1. double perovskite WCaSr₂O₆ (P2₁/c): evGW0 from r²SCAN evGW0 direct band gap 5.59 eV; vs observed: optical gap 3.6 eV (at room temperature, from the onset of optical absorption)
2. triclinic Te₃SeO₈ (P1̄): G0W0@r²SCAN, before the exciton calculated G₀W₀ quasiparticle gap (excitonic effects neglected) 4.43 eV
3. orthorhombic Ni₃Co₇ (Amm2): r²SCAN volume per atom 10.7 Å^3/atom
4. SrMnS2 (Pnma), (100) surface: r²SCAN+rVV10 surface energy 0.75 J m-2
5. Sc2SeS2 (Immm): G0W0 with spin-orbit coupling calculated energy band gap 2.54 eV
6. orthorhombic strontium pyroniobate (Cmc2₁): r²SCANh (remark: without LO-TO splitting) highest-frequency Γ mode without LO–TO splitting 877 cm⁻¹; vs observed: highest zone-centre phonon 864.9 cm⁻¹ (300 K, Raman scattering)
7. triclinic Li₂Cs₂SiO₄ (P1̄): r²SCAN calculated energy band gap 4.66 eV
8. La4Cu2F (I4/mmm): r²SCAN modulus of elasticity in shear 19 GPa, Young modulus 50 GPa
9. tetragonal BeCd₄S₅ (I4̄): a photodiode's simulation (drift-diffusion, with HSE06's gap and carriers and r²SCAN+rVV10's spectrum) bandwidth-efficiency product 0.00 GHz, quantum efficiency at a wavelength of 850 nm 0.00 %
10. monoclinic GaSr₂GeP(101̄) (P2₁/m): r²SCAN surface energy 0.59 J m-2
11. orthorhombic Os₂Ge₃ (Pbcn): Boltzmann equation in r²SCAN relative coherence contribution to the lattice thermal conductivity at 300 K (BTE, r2SCAN) 10.27 %, ratio of maximum to minimum directional lattice thermal conductivity at 300 K from the Boltzmann transport equation with the r2SCAN functional 1.39, minimum over directions of the lattice thermal conductivity κl at 300 K from r2SCAN Boltzmann transport 3.34 W/mK, r2SCAN BTE mode-averaged phonon linewidth normalized by frequency at 300 K 1.33 %, lattice thermal conductivity (κxx + κyy + κzz)/3 at 300 K in r2SCAN 3.87 W/mK
12. tetragonal Zr₂YN₃ (I4/mmm): phonons alone in r²SCAN, at 300 K electron λ_mfp (300 K, r2SCAN, any SOC correction applied) 5.2 nm, electron-phonon resistivity ρe-ph at T = 300 K 22.60 μΩ·cm
13. hexagonal Al₃PtLu₃Ge₂ (P6̄2m): Eliashberg theory (on r²SCAN's linear response, with PBEsol's spin-orbit correction) r2SCAN electronic specific heat coefficient γ, including any spin-orbit correction 13.29 mJ/(mol K²), r2SCAN superconducting critical temperature from the anisotropic Eliashberg equations with any spin–orbit coupling (SOC) correction applied 3.6 K, λep 0.62, isotropic Migdal–Eliashberg critical temperature 2.8 K, superconducting gap variation across the Fermi surface (r2SCAN, SOC-corrected where applicable) 70 %, r2SCAN London penetration depth λL in the clean limit, including any SOC correction 76 nm
14. hexagonal Sn₂Zn₃PtRh (P6₃/mmc): r²SCAN ΔHf -0.42 eV per atom
15. C15 Be₂Ta: r²SCAN ΔHf -0.22 eV per atom
16. orthorhombic ZnSiAsP (I2₁2₁2₁): HSEsol (remark: without LO-TO splitting) highest-frequency Γ mode without LO–TO splitting 486 cm⁻¹